compound; symmetry; case; method; remark; result; experiment
CaTi2O4; Cmcm, #63; uniaxial strain ε = +1.6% along [010]; GFN1-xTB (tight binding); -; V/N 7.6 Å3/atom; unstrained CaTi2O4 (Cmcm): volume = 10.87 Å³/atom (diffraction)
Bi3Sb; R3m, #160; biaxially strained by +1% in the (0001) plane; PBEsol+D3(BJ); without LO-TO splitting; maximum zone-center phonon frequency (no LO-TO splitting) 130 1/cm; -
Al6PAs2Sb3; P3m1, #156; biaxially strained by +2.25% in the (0001) plane; LDA; -; electron band mass 0.21 m0; -
In2GaAlAs4; Pm, #6; (100)-plane biaxial strain: +3%, cell clamped out of plane; HSE06; -; theoretical bandgap 0.39 eV; -
YAlN2; Cm, #8; Pm-type order, 50% pairs of dissimilar atoms; HSE06@PBE; -; theoretical bandgap 2.88 eV; -
TaNbC2; P-6m2, #187; -; PET-OMat-S (machine-learned potential); -; lowest ω_opt(Γ) (< 0 if imaginary) 45.23 1/cm; -
Fe2Co3Pt3; P-4m2, #115; biaxially strained by -0.8% in the (001) plane; PBE; -; magnetic moment 1.54 μB per atom; -
WPt; P4/nmm, #129; -; PBEsol; -; "N(E_F) 0.521 states/eV per atom; mean Fermi velocity ⟨v_F⟩ 5.839 10⁵ m/s; arithmetic mean of the Voigt and Reuss shear moduli 107.5 GPa; Hill Young's modulus E_H 288.7 GPa; Poisson's ratio from the Hill-averaged bulk and shear moduli 0.343; longitudinal sound velocity v_l (polycrystalline) 4.677 km/s"; -
potassium tetrafluorocobaltate(II); Fmmm, #69; -; PBEsol+U; -; largest local spin magnetic moment μ_spin 2.734 Bohr magnetons; -
Cd3MgZn2O6; P31m, #157; uniaxial strain ε = +0.5% along [11-20]; MACE-MPA-0 (machine-learned potential); -; lowest ω_opt(Γ) (< 0 if imaginary) 71.76 1/cm; -
tungsten phosphide; P-6m2, #187; -; PBE; -; enthalpy of formation -0.41 eV atom⁻¹; -
NiAs-type chromium antimonide; -; -; MACE-MPA-0 (machine-learned potential); -; V/N 21.2 Å3/atom; volume = 19.88 Å³/atom (diffraction)
PdNiGeSi; Pm, #6; -; PBE; doubtful: it includes the strain energy of another functional's geometry; enthalpy of formation -0.42 eV atom⁻¹; -
HfSnS2Se2; -; sheet, -1% uniaxial strain in its plane, at right angles to a shortest lattice vector; r²SCAN; -; "E_strain 0.833 meV atom⁻¹; uniaxial stress as force per unit width (positive for tension) -0.614 N/m"; -
Pb2TiZrO6; P4/mmm, #123; -; PBEsol; -; enthalpy of formation -2.42 eV atom⁻¹; -
In2PSb; P3m1; -3.6% biaxial strain in the (10-10) plane, other dimensions held; PBEsol; -; "mean nearest-neighbor separation 2.553 angstrom; smallest first-neighbour distance of indium 2.488 angstrom; maximum distance from In to its first-shell neighbors 2.734 angstrom"; -